Simulation summary

trigonal BaGe2 (space group P-3m1) | SG4 | ΔE_f -0.58 eV/atom
Li2CdSiS4 (space group I-42m) | LC-ωPBE | calculated E_g^dir 9.209 eV; vs experiment: Li2CdSiS4 (orthorhombic, Pmn21): band gap = 3.76 eV
tetragonal LaAgIn5 (space group P4/mmm) | BEEF-vdW | density of states N(E) averaged over approximately E_F ± 0.2 eV 0.494 states/eV per atom
C14H8Fe2N6O4S4 (space group P-1), at 6 GPa | LDA+U | net magnetic moment μ 0.05 μB/atom
monoclinic C2H4N2Se2 (space group P2_1/c), on the lattice of C2H4N2S2 | r2SCAN meta-GGA | calculated energy band gap 1.93 eV
Hf4Zn2Ga5 (space group P2/m) | HSE06 hybrid DFT | calculated energy band gap 0.00 eV
trigonal CdZn5S5Se (space group P3m1) | PET-OMAD-S (machine-learned potential) | elastic stiffness constant C44 24.09 GPa | Voigt-Reuss-Hill Poisson ratio ν_VRH 0.319 | polycrystalline longitudinal sound velocity 4.879 km s⁻¹ | isotropic aggregate V_S 2.517 km s⁻¹ | Θ_D (elastic) 305.9 K
orthorhombic Zn2PtO4 (space group Imma), Imma order with 62% unlike pairs | r2SCAN meta-GGA | density of states N(E) averaged over approximately E_F ± 0.4 eV 0.488 states/eV per atom | energy relative to the Cmmm ordering 350.6 meV atom⁻¹
orthorhombic AlAsO4 (space group C222_1), on the lattice of GaAsO4 | r2SCAN meta-GGA | bulk elastic modulus 16 GPa; vs experiment: unstrained AlAsO4 (low-quartz type, P3121): bulk modulus = 36 GPa (single crystal, single-crystal X-ray diffraction in diamond-anvil cell)
rhombohedral Mg2Be3SSe4 (space group R3m) | r2SCAN+rVV10 | calculated energy band gap 2.82 eV
hexagonal CaCu (space group P6_3/mmc) | HSE06 hybrid DFT (remark: doubtful) | density of states N(E) averaged over approximately E_F ± 0.2 eV 0.425 states/eV per atom
BaIrPtO6 (space group P312), +1% biaxial strain in the (0001) plane, other dimensions held | DFT (PBEsol) | net magnetic moment μ 0.16 μB/atom
tetragonal BaPdSiGe2 (space group I4mm) | DFT (PBEsol) | volume 20.4 Å3/atom
orthorhombic CoPtNiSi3 (space group Pmm2), -3.6% uniaxial strain along [100] | MVS | density of states N(E) averaged over approximately E_F ± 0.2 eV 0.520 states/eV per atom
orthorhombic Ti4N3O (space group Cmmm) | HSE12s | volume 9.3 Å3/atom
MgIrRhAl (space group F-43m) | SCAN | calculated energy band gap 0.00 eV
cubic Mn2CuCd (space group F-43m) | DFT (PBEsol) | density of states N(E) averaged over approximately E_F ± 0.2 eV 0.848 states/eV per atom | average electron speed at the Fermi level 2.949 10⁵ m/s | spin polarization P close to the Fermi level 2.20 % | maximum spin magnetic moment on a single atom 3.382 Bohr magnetons
rhombohedral BiIn2FeO6 (space group R3) | MACE-MPA-0 (machine-learned potential) (remark: not the ground state) | isotropic shear modulus μ (Hill approximation) 50.25 GPa | VRH Young's modulus 135.0 GPa | elastic stiffness constant C11 243.1 GPa | elastic stiffness constant C12 133.3 GPa | elastic stiffness constant C13 102.6 GPa | elastic stiffness constant C33 168.7 GPa
wurtzite-stannite Cu2ZnGeSe4 | PET-OMat-S (machine-learned potential) | lowest optical phonon frequency at Γ (imaginary shown as negative) 45.85 cm-1
tetragonal CuAgCrO4 (space group I-4) | HSE06 hybrid DFT | calculated E_g^dir 1.576 eV
Mn2Co3Si (space group P63/mmc), on the lattice of Ti2Co3Si | r2SCAN meta-GGA | mean nearest-neighbour (NN) spacing 2.425 Å | Mn-site bond length averaged over the 16 nearest neighbours 2.770 Å
tetragonal Co3Ga2Al (space group I4/mmm) | DFT (PBEsol) | lattice constant a 4.003 Å | lattice constant c 17.04 Å | crystal density 8.352 g/cm^3 | mean nearest-neighbour (NN) spacing 2.449 Å
rhombohedral SrBi2SnO6 (space group R3), -0.8% biaxial strain in the (10-10) plane | DFT (PBEsol) (remark: doubtful) | conduction-band effective mass 1.12 m_0
orthorhombic CrB2 (space group Cmmm), spins up-up-down-down | MGGAC | net magnetic moment μ 0.00 μB/atom
trigonal In3Al3P4As2 (space group P3m1), +3% biaxial strain in the (0001) plane, other dimensions held | r2SCAN meta-GGA | reciprocal of the direction-averaged inverse hole effective mass 0.261 m_0 | total energy per atom referenced to zero strain 22.48 meV atom⁻¹ | average in-plane normal stress (+ tensile, − compressive) 4.735 GPa
cubic In3AlO (space group Pm-3m), on the lattice of Sc3AlO | HSE06 hybrid DFT | density of states N(E) averaged over approximately E_F ± 0.2 eV 0.340 states/eV per atom
tetragonal Pt2Pd8MgInGe2 (space group I4/mmm), +3.6% biaxial strain in the (001) plane, other dimensions held | DFT (PBEsol) | calculated energy band gap 0.00 eV
anatase-type SnO2 | HSE06 hybrid DFT | calculated energy band gap 3.47 eV; vs experiment: SnO2 (P42/mnm): band gap = 3.5 eV (approximate)
B2 TiRu (space group Pm-3m), +1.5% uniaxial strain along [111] | v2-sregTM | density of states N(E) averaged over approximately E_F ± 0.2 eV 0.244 states/eV per atom | average electron speed at the Fermi level 7.113 10⁵ m/s
trigonal Pb5Ge6C (space group P3m1), on the lattice of Sn5Ge6C | DFT-LDA | density of states N(E) averaged over approximately E_F ± 0.4 eV 0.274 states/eV per atom
Ti3Ni2Cu (space group P-3m1) | DFT-LDA | calculated energy band gap 0.00 eV
ScGa3C3 (space group P63/mmc) | SCAN+rVV10 (remark: doubtful: it includes the strain energy of another functional's geometry) | ΔE_f 0.01 eV/atom